DFT (r2SCAN) gives bcc Sn in Im-3m a computed fundamental gap including spin–orbit effects of 0.00 eV. Experimentally, Sn (Fd-3m) has a band gap of 0 eV (at an unstated temperature).